Simulation summary

formula, symmetry, case, observed, functional, remark, result
monoclinic Y3Sc2InN6, Cm, "Ti_Y (site 2 of 3), 1 out of 6", -, r2SCAN, -, a-axis length 17.10 Å; b-axis lattice constant 3.305 Å; lattice constant c 5.754 Å; average distance from the dopant site to its 6 nearest neighbors 2.227 Å; ΔV_atom/V_atom -3.544 %
rhombohedral SrPdZnGa, R3m, -, -, r2SCAN, -, a-axis length 4.386 Å; lattice constant c 16.41 Å
rhombohedral LaCuO3, -, "Zn_Cu, 1 out of 8", -, r2SCAN, -, a-axis length 5.496 Å; lattice constant c 13.21 Å; average distance from the dopant site to its 6 nearest neighbors 2.020 Å; ΔV_atom/V_atom 0.628 %
tetragonal GeSi4C4Sn, I-4, "Bi_Ge, 1 out of 4", -, r2SCAN, -, a-axis length 7.463 Å; lattice constant c 4.795 Å; average distance from the dopant site to its 4 nearest neighbors 2.486 Å; ΔV_atom/V_atom 1.752 %
SnS2, I41/amd, "Ta substituting for Sn, 1 in 8", -, PBEsol, -, a-axis length 7.306 Å; lattice constant c 10.36 Å; average distance from the dopant site to its 6 nearest neighbors 2.462 Å; ΔV_atom/V_atom -0.567 %
tetragonal U2Pt2In, P4/mbm, "Cd_In, 25% Cd-doped", -, PBEsol, not the ground state, a-axis length 7.685 Å; lattice constant c 3.575 Å; average distance from the dopant site to its 14 nearest neighbors 3.292 Å; ΔV_atom/V_atom -0.155 %
cubic Cu7Zn, Fm-3m, "Ga_Zn, 1 out of 4", -, r2SCAN, -, a-axis length 7.208 Å; average distance from the dopant site to its 12 nearest neighbors 2.554 Å; ΔV_atom/V_atom 0.327 %
BaNiF4, Cmc21, -, "a = 4.159, b = 14.492, c = 5.808 Å (296 K, diffraction, on the paper's own axes)", r2SCAN, -, a-axis length 4.166 Å; b-axis lattice constant 14.40 Å; lattice constant c 5.785 Å; mass per unit volume 5.205 g/cm3; average nearest-neighbor distance ⟨dNN⟩ 2.088 Å; minimum interatomic distance 1.946 Å
orthorhombic Ru3AuAl4, Pmmm, "Si_Al (next to 6 Al and 8 Ru), 1 out of 16", -, r2SCAN, -, a-axis length 3.080 Å; b-axis lattice constant 4.188 Å; lattice constant c 8.463 Å; average distance from the dopant site to its 14 nearest neighbors 2.756 Å; ΔV_atom/V_atom -0.663 %
reidite (ZrSiO4), I41/a, "Sn substituting for Zr, 1 in 8", -, r2SCAN, -, a-axis length 4.729 Å; lattice constant c 10.56 Å; average distance from the dopant site to its 8 nearest neighbors 2.202 Å; ΔV_atom/V_atom -0.146 %
tetragonal ZnV2O4, -, -, "a = 5.953, c = 8.374 Å (1.8 K, neutron powder diffraction)", PBEsol, -, a-axis length 5.839 Å; lattice constant c 8.381 Å
In6AlN7, R3m, -, -, r2SCAN, -, a-axis length 3.469 Å; lattice constant c 59.85 Å